DFT results

ordered SnS₁.₅Se₀.₅, Sb incorporated on the Se sublattice in a sheet, 1 of 6 replaced | HISS | calculated maximum bandgap in the neighbourhood of the Fermi energy: 1.090 eV | calculated occupied-unoccupied gap: 1.090 eV | total spin moment ms of the cell: 1 μB | maximum local spin moment: 0.380 μB
tetragonal Se2 Te1 Zn3 [I4̄m2], Bi incorporated on the Se sublattice, 1 of 10 replaced | LDA | calculated maximum bandgap in the neighbourhood of the Fermi energy: 0.450 eV | calculated occupied-unoccupied gap: 0.000 eV
α-CuGaO₂, P incorporated on the Ga sublattice, with 25% phosphorus | HSE12s | calculated maximum bandgap in the neighbourhood of the Fermi energy: 2.545 eV | calculated occupied-unoccupied gap: 2.545 eV [experiment: undoped CuGaO2 (R-3m): band gap = 2.55 eV (powder, optical absorption)]
Ni1 O8 Pt3, neutral Ni antisite on the Pt site in a sheet, 36 atoms per supercell | AM05 | calculated maximum bandgap in the neighbourhood of the Fermi energy: 0.585 eV | calculated occupied-unoccupied gap: 0.585 eV
Ga2Al4P3As3 [Cm], Si substituting for P (site 3 of 3), 1 in 6 | PBEsol (remark: doubtful: it relaxed to a cell whose proportions differ from the given one's by over 8%) | calculated maximum bandgap in the neighbourhood of the Fermi energy: 0.997 eV | calculated occupied-unoccupied gap: 0.000 eV
tialite (Al₂TiO₅), Pd incorporated on the Al sublattice, with 12.5% palladium | HSE06 | calculated maximum bandgap in the neighbourhood of the Fermi energy: 2.700 eV | calculated occupied-unoccupied gap: 2.700 eV | total spin moment ms of the cell: 1 μB | maximum local spin moment: 0.606 μB
monoclinic Hf1 K2 Pb1 Se4 [P2/m], neutral Se self-interstitial, 32 atoms per supercell | LC-ωPBE | calculated maximum bandgap in the neighbourhood of the Fermi energy: 5.966 eV | calculated occupied-unoccupied gap: 5.966 eV
monoclinic O3 S1 [P2₁/c], P incorporated on the O sublattice (site 2 of 3), 1 of 24 replaced | HSE06+D3(BJ) | calculated maximum bandgap in the neighbourhood of the Fermi energy: 2.494 eV | calculated occupied-unoccupied gap: 2.494 eV | total spin moment ms of the cell: 1 μB | maximum local spin moment: 0.430 μB